Mg5Pd2 (P63/mmc): theory against experiment

Volume: lab: 18.86 Å³/atom (diffraction); 18.99 Å³/atom (diffraction) | calculated: DFT-r2SCAN 18.88 Å³/atom
Formation energy: lab: -328 kJ/mol, or -0.485 eV/atom (formation enthalpy, Mg5Pd2 intermetallic, 298 K, solution calorimetry in liquid Al) | calculated: DFT-r2SCAN -0.468 eV/atom